orthorhombic tridymite (O2Si) (C222_1), (001) plane strained biaxially by +2.4%, remaining dimensions unchanged by PBE+D3(BJ) -> energy relative to the unstrained structure 3.984 meV atom⁻¹, average in-plane stress (tensile positive) 1.884 GPa
ordered ZnSn0.5Ge0.5O3 (R3) by AM05 -> volume 11 Å^3/atom
ordered W0.5Mo0.5SSe (P3m1), biaxial ε∥ = +2%, (0001) plane by GFN1-xTB (tight binding) (remark: without LO-TO splitting) -> highest phonon wavenumber at q = 0 (without LO–TO splitting) 409 cm-1
HfN4Si2 (R3m), (11-20) plane strained biaxially by -3%, remaining dimensions unchanged by MACE-MPA-0 (machine-learned potential) -> energy relative to the unstrained structure 20.85 meV atom⁻¹, average in-plane stress (tensile positive) -11.47 GPa
Ge3Ni5 (C2/c), P = 20 GPa by PET-OMAD-S (machine-learned potential) -> volume 11 Å^3/atom
BaSrTi2O6 (P4mm), +0.8% uniaxial strain along [110] by rigid-ion Morse (force field) (remark: doubtful) -> energy relative to the unstrained structure 0.595 meV atom⁻¹, stress along the uniaxial loading direction (positive for tension) 1.905 GPa
fcc Co, ferromagnetic order by DFT-PBE -> average DOS within approximately ±0.4 eV of the Fermi level 1.116 states/eV per atom, DOS spin polarization near EF -61.85 %, largest on-site spin moment 1.680 μ_B; vs lab value: Co (cubic close-packed (fcc), nanocrystalline, Fm-3m): ordered moment 1.8 μB (film, 21.6 nm, for Co, 300 K, SQUID magnetometry)
ordered ZrW0.5Mo0.5S4 (P3m1) by PBE+D3(BJ) (remark: doubtful) -> average DOS within approximately ±0.4 eV of the Fermi level 0.157 states/eV per atom
ZrAgSi2 (P4/nmm), +3.6% shear strain between [110] and [001] by DFT-PBEsol -> nearest-neighbor distance averaged over all atoms 2.655 Å, minimum distance from Zr to its nearest neighbors 2.730 Å, maximum first-shell bond length around zirconium 2.828 Å
ordered Ga0.5Sc0.5N (P-4m2) by DFT-PBE -> volume 13 Å^3/atom
fcc Ca (Fm-3m) by DFT-PBE -> volume 42 Å^3/atom; vs lab value: volume 43.93 Å³/atom (298 K, diffraction)
C4NbTiW2 (Pmm2), P = 5 GPa by DFT-PBEsol -> volume 10 Å^3/atom
ordered PbZr0.5Ti0.5O3 (Fm-3m), P = 2.5 GPa by MACE-MPA-0 (machine-learned potential) -> volume 13 Å^3/atom
C3NbTaTi (P3m1), constrained to the VTaNbC3 lattice by DFT-PBEsol -> average DOS within approximately ±0.2 eV of the Fermi level 0.311 states/eV per atom
O4Te3 (Pmmm), P = 4 GPa by HSE03 -> calculated band-gap energy 0.4 eV
rock-salt YSb (Fm-3m), on the lattice of YBi by MACE-MPA-0 (machine-learned potential) -> Hill shear modulus 31.42 GPa, Hill-averaged Young's modulus 76.80 GPa, elastic tensor component C11 104.9 GPa, elastic tensor component C12 16.62 GPa, elastic tensor component C44 24.96 GPa, νH 0.222
LiIn2Ge2 (I41/amd) by DFT-PBE -> calculated band-gap energy 0.0 eV
BiSZn (Pnma) by DFT-PBEsol -> E_form -0.2 eV atom⁻¹
WSiC2 (P3m1) by PET-OMat-S (machine-learned potential) -> minimum optical phonon frequency ω_min at the Γ point (imaginary modes negative) 32.21 cm-1
O5SnW (I4mm) by DFT-r2SCAN -> electron effective mass 1.34 m_0
PtSeTe (P3m1), P = 0.5 GPa by r2SCAN+rVV10 -> minimum optical phonon frequency ω_min at the Γ point (imaginary modes negative) 131.3 cm-1
O4SiTi (P2) by rigid-ion Morse (force field) -> K0 18 GPa
LiTaO3 (P4/mbm) by DFT-PBEsol -> K0 160 GPa; vs lab value: LiTaO3 (trigonal, R3c): bulk modulus 126.36 GPa (298 K, adiabatic, Hill average of single-crystal elastic constants)
O4RuTa (Cmmm) by PBE+U -> calculated band-gap energy 0.0 eV
ordered In0.75Ga0.25Se0.625S0.375 (P3m1), +3% strain applied along the [1-100] axis by PBE+D3(BJ) -> a 3.989 Å, cell length c 32.20 Å, mass density 5.031 g/cm3, nearest-neighbor distance averaged over all atoms 2.574 Å, minimum distance from Ga to its nearest neighbors 2.524 Å, maximum first-shell bond length around gallium 2.632 Å
CdSeSiTe2 (R3m), biaxial ε∥ = -2.4%, (0001) plane by DFT (LDA) (remark: doubtful: the k-mesh, or the interpolation on it, may be too coarse) -> average DOS within approximately ±0.2 eV of the Fermi level 0.368 states/eV per atom
ordered In0.25Ga0.5Al0.25Sb (R3m), biaxial ε∥ = +2%, (11-20) plane by LAK -> volume 33 Å^3/atom
AlO7Si2Y (C2) by DFT-PBE (remark: doubtful) -> directional harmonic mean hole mass ⟨1/mh*⟩⁻¹ 2.721 m_0
WC-type NbN (P-6m2), +0.5% uniaxial strain along [0001] by DFT-PBE (remark: without LO-TO splitting) -> highest phonon wavenumber at q = 0 (without LO–TO splitting) 515 cm-1
Sc3InGa2N6 (C2/m), C2/m order with 53% unlike pairs by DFT-r2SCAN -> calculated band-gap energy 2.1 eV
NaFeSn2O6 (C2/c) by DFT-r2SCAN (remark: not the ground state) -> total magnetic moment per atom 0.5 μB/atom
S5TaV (Pm), P = 1 GPa by DFT-PBEsol (remark: doubtful) -> largest on-site spin moment 0.000 μ_B